With r2SCAN+U, we obtain for CuGeO3 in No. 14 a bulk modulus of 181 GPa. In experiments on CuGeO3 (Pmma), the bulk modulus is 40 GPa (energy-dispersive synchrotron X-ray diffraction).

Calculations on Re(NH3)2O(OH)2·2H2O in No. 5 with r2SCAN+rVV10 yield a bulk modulus of 46 GPa.

With r2SCAN+U, we obtain for Al2V3SiO8 in No. 38 a bulk modulus of 206 GPa.

Calculations on barium copper sulfide (BaCu2S2) in No. 164 with r2SCAN+rVV10 yield a bulk modulus of 74 GPa.

With r²SCAN, we obtain for FeB4 in Pnnm a bulk modulus of 283 GPa. Measurements on FeB4 (Pnnm) find a bulk modulus of 252 GPa (orthorhombic Pnnm, 300 K, single crystal X-ray diffraction in diamond anvil cell).

Calculations on Sc2Be3C3 in P63/mmc with r²SCAN yield a bulk modulus of 177 GPa.

With r²SCAN, we obtain for silver aluminum oxide (AgAlO2) in No. 12 a bulk modulus of 73 GPa.

With r²SCAN, we obtain for AgCuAl2O4 in P-6m2 a bulk modulus of 181 GPa.

With r²SCAN, we obtain for strontium cadmium gallium oxide (SrCdGa4O8) in No. 44 a bulk modulus of 102 GPa.

Calculations on Nb5TcO15 in Cc with r²SCAN yield a bulk modulus of 124 GPa.

Calculations on copper iron oxide (CuFeO3) in No. 194 with r2SCAN+U yield a bulk modulus of 184 GPa.

Calculations on scandium manganese aluminum boride (Sc2Mn3Al2B3) in No. 12 with r²SCAN yield a bulk modulus of 102 GPa.

With r²SCAN, we obtain for NiRhAl2 intermetallic in No. 123 a bulk modulus of 194 GPa.

Calculations on Mn2HfWO6 in P1 with r2SCAN+U yield a bulk modulus of 160 GPa.

Calculations on magnesium vanadium oxide (Mg2VO3) in No. 139 with r2SCAN+U yield a bulk modulus of 174 GPa.

With r²SCAN, we obtain for NaAgBiSnO6 in No. 5 a bulk modulus of 64 GPa.